[PET-OMat-S (machine-learned potential)] Nb2TaTi in F-43m: ΔE_f = 0.0 eV atom⁻¹
[r²SCAN+D3(BJ)] AsP in P-3m1: unit-cell parameter a = 3.436 Å, c-axis lattice parameter = 8.961 Å, density = 3.839 g/cm3, mean distance to the closest neighbouring atom = 2.369 Å, mean separation ⟨d⟩ between arsenic and its 3 closest neighbors = 2.369 Å
[rVV10+SOC] WMoSe2Te2 in P-6m2: direction-averaged hole mass m_h (harmonic mean) = 0.978 m_e
[HSE03+SOC] Mo2GeN in P63/mmc: electronic density of states near the Fermi level (within about 0.2 eV) = 0.870 states/eV per atom
[DFT (PBEsol)] ordered Ga0.2Al0.8As in I-4m2: softest optical mode frequency at q = 0 (negative if unstable) = 64.14 1/cm, average electronic part of the relative permittivity = 10.22, direction-averaged lattice contribution to the thermal conductivity at 300 K = 37.62 W/(m K), phonon thermal conductivity κ_ph in the plane normal to c at 300 K = 43.15 W/(m K), isotopically pure lattice thermal conductivity κ_pure at 300 K, averaged over x, y and z = 37.84 W/(m K), zero-frequency electronic refractive index (directional average) = 3.197
[r²SCAN+D3(BJ)] wurtzite-stannite Cu2MgSiSe4: calculated band-gap energy = 1.3 eV
[MACE-MPA-0 (machine-learned potential)] InNaO2 in R-3m: volume = 13 Å³/atom
[DFT (r2SCAN)] FeVNb in Imma: electronic density of states near the Fermi level (within about 0.2 eV) = 1.115 states/eV per atom
[DFT (r2SCAN)] Li2Mg2TlGaO6 in C2, -0.75% biaxial strain in the (001) plane: distance from Li to its farthest first-shell neighbor = 2.303 Å, lattice strain Δd/d_0 of the (001) planes = 0.345 %
[DFT (PBEsol)] AlZn2AuLa in Imm2 (remark: without LO-TO splitting): maximum zone-center phonon frequency (no LO-TO splitting) = 259 1/cm
[DFT (r2SCAN)] Nb6TiZr2 in Fmmm, at 6 GPa: volume = 18 Å³/atom
[DFT (r2SCAN)] B3PAsSb in P3m1, at 8 GPa: volume = 14 Å³/atom
[DFT (PBEsol)] stannite Cu2CdSnS4 in I-42m, +1.2% uniaxial strain along [001]: energy difference ΔE with respect to the unstrained lattice = 0.409 meV/atom, uniaxial stress σ (positive in tension) = 0.527 GPa
[PET-MAD-S 1.6 (machine-learned potential)] enargite-type Cu3PS4, +1.6% biaxial strain in the (001) plane: volume = 18 Å³/atom; vs lab value: unstrained Cu3PS4 (Pmn21): volume = 17.52 Å³/atom (diffraction)
[DFT (r2SCAN)] zinc-blende Si0.5Ge0.5, +3% shear strain between [001] and [110]: energy difference ΔE with respect to the unstrained lattice = 4.643 meV/atom, shear component of the stress tensor = 2.323 GPa
[r²SCAN+rVV10] SnMgCd in P4/nmm, on the lattice of CdMnSn: electronic density of states near the Fermi level (within about 0.4 eV) = 0.349 states/eV per atom, highest Gamma-point phonon wavenumber of the calculated cell = 290.7 1/cm
[Stillinger-Weber (force field)] Zn6SeTe5 in Pmm2: polycrystalline shear modulus in the Voigt-Reuss-Hill approximation = 23.57 GPa, Young's modulus (Voigt–Reuss–Hill average) = 62.42 GPa, isotropic Poisson ratio (VRH) = 0.324, polycrystalline P-wave velocity = 4.019 km s⁻¹, transverse acoustic velocity v_T in polycrystalline form = 2.051 km s⁻¹, elastic-constant Debye temperature T_D = 227.0 K
[DFT (LDA)] K2Ca2BiAs in P4mm: single-crystal elastic constant C33 = 37.46 GPa, single-crystal elastic constant C44 = 6.41 GPa, isotropic Poisson ratio (VRH) = 0.291, polycrystalline P-wave velocity = 3.191 km s⁻¹, transverse acoustic velocity v_T in polycrystalline form = 1.731 km s⁻¹, elastic-constant Debye temperature T_D = 176.7 K
[SG4] InPO4 in I-4: softest optical mode frequency at q = 0 (negative if unstable) = 98.90 1/cm
[SG4] α-VIr in Cmmm, -1.5% uniaxial strain along [100], other dimensions held: average Fermi velocity = 2.730 10⁵ m/s, energy difference ΔE with respect to the unstrained lattice = 4.635 meV/atom, uniaxial stress σ (positive in tension) = -7.427 GPa
[DFT (LDA)] Co3HfB in Pm-3m (remark: doubtful: the average over energy may be far from the value at the Fermi level itself, and can even change the other way): electronic density of states near the Fermi level (within about 0.2 eV) = 0.269 states/eV per atom
[AM05] YPt2Pd in P4/mmm: electronic density of states near the Fermi level (within about 0.2 eV) = 0.727 states/eV per atom, average Fermi velocity = 3.793 10⁵ m/s
[DFT (PBEsol)] RhZr2Ge in P21/m (remark: without LO-TO splitting): maximum zone-center phonon frequency (no LO-TO splitting) = 228 1/cm
[DFT (r2SCAN)] LiGeTaO5 in C2/c: density = 5.880 g/cm3, mean distance to the closest neighbouring atom = 1.830 Å, unit-cell parameter a = 6.315 Å, unit-cell parameter b = 9.075 Å, c-axis lattice parameter = 7.353 Å, conventional unit cell angle β = 114.1 °; vs lab value: a = 7.589, b = 8.13, c = 7.509 Å (diffraction structure determination, on the paper's own axes)
[optB88-vdW] CuLaC2 in Cmcm (remark: doubtful: it includes the strain energy of another functional's geometry): ΔE_f = 0.0 eV atom⁻¹
[DFT (PBEsol)] AlIn2YN4 in Pm: incompressibility = 141 GPa
[hybrid DFT (HSE06)] ZnCd4SSeTe3 in Cm, on the lattice of Mg4ZnSSeTe3: calculated smallest direct gap = 1.406 eV
[DFT (r2SCAN)] AuCa2O2I in R-3m: effective mass of electrons = 0.58 m_e
[DFT (r2SCAN)] Mg2Sn2P3As in C2, +0.75% biaxial strain in the (001) plane: calculated smallest direct gap = 1.518 eV
[DFT (r2SCAN)] VCdAg2Te4 in I-42m, -1.5% uniaxial strain along [001], other dimensions held: net magnetic moment μ = 0.1 μ_B/atom
[Stillinger-Weber (force field)] CdZn5S4Se2 in P3m1: volume = 22 Å³/atom
[DFT (PBEsol)] PbHgSe2 in P3m1: ΔE_f = -0.2 eV atom⁻¹